formula; symmetry; functional; heat of formation [eV per atom]; measured
K3PdAs; Cmcm; r2SCAN+rVV10; -0.3; -
Rb3NbS4; Pnma; r2SCAN+rVV10; -1.5; -
CaLu2BiPo2; P-3m1; r2SCAN+rVV10; -1.2; -
ThB2C; Pmma; DFT (PBEsol); -0.5; -
(HF)4(ClF); P1; r2SCAN+D4; -1.4; -
LiRu2Rh; P3m1; r2SCAN meta-GGA; 0.0; -
Nd2PbC; P63/mmc; r2SCAN meta-GGA; -0.5; -
YGe3; Cmcm; r2SCAN+rVV10; -0.5; -
Ca3InAs3; Cm; BEEF-vdW; -0.9; -
CaP2O6; P1; r2SCAN meta-GGA; -2.6; CaP2O6 (amorphous): formation enthalpy = -587 kcal/mol (298 K)
Ta22Cd5C22; I4/mmm; r2SCAN meta-GGA; -0.6; -
Cs3Sn2Sb2Br; Fmmm; r2SCAN meta-GGA; -0.8; -
K4HCl2; R-3m; r2SCAN+rVV10; -1.4; -
tantalum(V) oxide; I-4; HSE06 hybrid DFT; -2.9; Ta2O5 (phase not stated): formation enthalpy = -2020 kJ/mol, or -2.99 eV/atom
indium oxybromide; Pmmn; r2SCAN+rVV10; -1.5; -
LiSr2ReN4; P21/m; r2SCAN+rVV10; -1.1; -
barium hexafluoroplumbate; P-1; r2SCAN meta-GGA; -2.9; -
CaPdP; P-6m2; r2SCAN meta-GGA; -1.1; -
MgPd6SnB; P4/nmm; r2SCAN meta-GGA; -0.5; -
Hg4As2ICl; Pmma; r2SCAN+D4; -0.3; -
Tl3NbO4; P-3; r2SCAN meta-GGA; -1.7; -
CuSiPS; Pmn21; r2SCAN meta-GGA; -0.4; -
Zr5Al3; P63/mcm; r2SCAN+rVV10; -0.4; Zr5Al3 (I4/mcm): formation enthalpy = -384 kJ/mol (Knudsen effusion)
NaSbIF3; P-1; r2SCAN meta-GGA; -2.2; -